Simulation summary

- CoW5 (Cmmm, orthorhombic), at 5 GPa: MACE-MPA-0 (machine-learned potential) atomic volume 15.0 Å^3/atom
- WP (I41md): SevenNet-0 (machine-learned potential) atomic volume 14.6 Å^3/atom [expt.: WP (Pnma): volume 14.39 Å³/atom (diffraction)]
- Fe2Ni (I4/mmm, tetragonal), at 3 GPa: PBEsol atomic volume 10.7 Å^3/atom
- CdO (Fm-3m), at 12 GPa: TPSS atomic volume 12.4 Å^3/atom [expt.: CdO (Fm-3m) at ambient pressure: volume 12.94 Å³/atom (diffraction)]